First-principles data

formula  space group  system  theory  remark  enthalpy of formation [eV per atom]  expt.
V₂FeCo₃ intermetallic  C2  -  PET-OMat-S (machine-learned potential)  -  -0.05  -
Pt2HfGe2  I4/mmm  -  DFT-PBEsol  -  -0.43  -
CrMoP2  P-6m2  P-6m2 order with 19% unlike pairs  DFT-PBEsol  -  -0.65  -
FePtGa₂ intermetallic  P4/mmm  -  DFT-PBEsol  -  -0.32  -
CO₂  Pbcn  -  DFT-HSE06  doubtful: it includes the strain energy of another functional's geometry  -1.32  -
RbMoO₃Cl  P2₁/m  -  TM  doubtful: it includes the strain energy of another functional's geometry  -1.82  -
TiFe₂Cd intermetallic  P4/mmm  -  rVV10  doubtful  0.11  -
MoCo₃ intermetallic  I4/mmm  -  RPA@PBEsol  doubtful: it includes the strain energy of another functional's geometry  0.09  MoCo3 (P63/mmc): formation enthalpy -21.2 kJ/mol (298 K, solid-electrolyte emf data)
In₂Al₄N₅P  P3m1  -  vdW-DF3-opt2  -  -0.78  -
Sn₂Ge₅Se₇  R-3m  -  DFT-r2SCAN  -  -0.21  -
SnHgSe2  P3m1  -  rev-vdW-DF2  -  -0.15  -
Pb₃SnS₃Te  Amm2  -  DFT-r2SCAN  -  -0.53  -
La₃RhCd₃Sn₂ intermetallic  P-62m  -  PET-MAD-S 1.6 (machine-learned potential)  -  -0.70  -
FeNi5Au2N2  I4/mmm  -  DFT-PBEsol  -  -0.12  -
Al₃B₂As₄Sb  Cm  -  DFT-PBEsol  -  -0.08  -
SbAsTe₃  C2/m  -  PET-MAD-S 1.6 (machine-learned potential)  doubtful: it includes the strain energy of another functional's geometry  -0.06  -
Sc₄ZrCd₅ intermetallic  P4/mmm  -  DFT-PBEsol  -  -0.28  -
Ca₂MgNi₄In₃ intermetallic  P-4m2  -  SevenNet-0 (machine-learned potential)  doubtful: it relaxed to a cell whose proportions differ from the given one's by over 8%  -0.24  -
TiCo₆Al₅ intermetallic  Cmmm  -  rVV10  doubtful: it includes the strain energy of another functional's geometry  -0.60  -
Cu₂ZnGeSTe₃  Aem2  -  DFT-PBEsol  -  -0.18  -
indium gallium aluminum oxide InGaAl₃O₈  Cm  -  LAK  doubtful: it includes the strain energy of another functional's geometry  -2.59  -
In₅BP₄Sb₂  Pm  -  DFT-PBEsol  -  -0.04  -
LaVSe4  I41/a  -  WC  -  -1.00  -
tin molybdenum sulfide SnMoS₄  P2/m  -  SCAN  doubtful: it includes the strain energy of another functional's geometry  -0.46  -